First-principles data

crystal & symmetry & system & method & remark & result & measured \\
\hline
orthoferrite FeTbO3 & - & - & PBE & - & volume 12 Å³ per atom & volume = 11.39 Å³/atom (diffraction) \\
Nb2Rb3AsSe11 & No. 9 & - & HSE06+D3 & - & calculated least direct gap 2.02 eV & - \\
calciotantite (Ta4CaO11) & - & geometry: r2SCAN & DD-RSH-CAM with spin-orbit coupling & - & calculated band gap 6.1 eV & band gap = 4.4 eV (powder) \\
AuSe & No. 12 & - & MACE-MPA-0 (a learned potential that was trained on PBE), at its own relaxed structure and not DFT's & - & formation energy -0.1 eV per atom & formation enthalpy = -3.9 kJ/mol, or -0.02 eV/atom (β, 298 K) \\
hausmannite (Mn3O4) & - & - & PET-OMATPES (a learned potential that was trained on r2SCAN), at its own relaxed structure and not DFT's & - & volume 11 Å³ per atom & volume = 11.21 Å³/atom (diffraction) \\
BaCu2GeS4 & P3121 & - & vdW-DF3-opt2 & - & formation energy -0.9 eV per atom & - \\
orthorhombic K3SbS4 & - & - & B3LYP & without LO-TO splitting & highest zone-center phonon frequency 370 cm⁻¹ & highest zone-centre phonon = 390 cm⁻¹ (powder, Raman) \\
BiTeCl & No. 186 & - & HSEsol & - & formation energy -0.6 eV per atom & formation enthalpy = -165.2 kJ/mol (298 K, from decomposition vapour pressure data) \\